With HSE06+D3(BJ), we obtain for trigonal ZrSn2S3Se3 in P3m1 (+1% biaxial (0001) strain at constant perpendicular cell length) a calculated smallest direct gap of 1.597 eV, an energy relative to the unstrained cell of 2.368 meV/atom and a mean in-plane stress, positive in tension of 1.603 GPa.
Calculations on tetragonal Pt-Au-Zn compound PtAu2Zn3 in P4/mmm with LDA yield a calculated band gap of 0.0 eV.
With PBEsol, we obtain for tetragonal Co4Ga3Ge (cobalt gallium germanide) in P4/mmm an energy of formation of -0.3 eV per atom.
Calculations on tetragonal Cu-Al compound CuAl in P4/mmm with MS-PBEl yield a volume of 13 Å³ per atom. Experiment gives CuAl (C2/m) a volume of 14.03 Å³/atom (diffraction).
With HSE06, we obtain for tetragonal EuAg2GaGe (europium silver gallium germanide) in I4mm a bulk modulus of 62 GPa.
Calculations on monoclinic Li2TiCrS4 (lithium titanium chromium sulfide) in P2/m with PBEsol (remark: doubtful: a reported test of magnetic order or of stability may not show what is said of it) yield a net moment of 0.3 μB per atom.
Calculations on MoSi2-type Au2Al in I4/mmm (+1% biaxial strain in the (001) plane, other dimensions held) with MACE-MPA-0 (machine-learned potential) (remark: without LO-TO splitting) yield a top optical phonon of 163 cm⁻¹.
With PBEsol, we obtain for trigonal Be2HgZnTe4 (beryllium mercury zinc telluride) in P3m1 an elastic constant C13 of 29.41 GPa, an elastic constant C33 of 117.4 GPa, an elastic constant C44 of 19.63 GPa, a Poisson's ratio (Hill average) of 0.293, a longitudinal speed of sound in a polycrystal of 3.651 km/s and a transverse speed of sound in a polycrystal of 1.975 km/s.
With HSE06, we obtain for tetragonal WSi (tungsten silicide) in P4/nmm a volume of 14 Å³ per atom.
Calculations on MgS2 in Pa-3 (-2% biaxial strain in the (001) plane) with HSE06 yield a calculated smallest direct gap of 3.661 eV.
Calculations on MgCd4SeTe4 in Imm2 with PBEsol yield an energy of formation of -0.5 eV per atom.
With r²SCAN, we obtain for orthorhombic KCuSe (potassium copper selenide) in Cmcm a static permittivity of 6.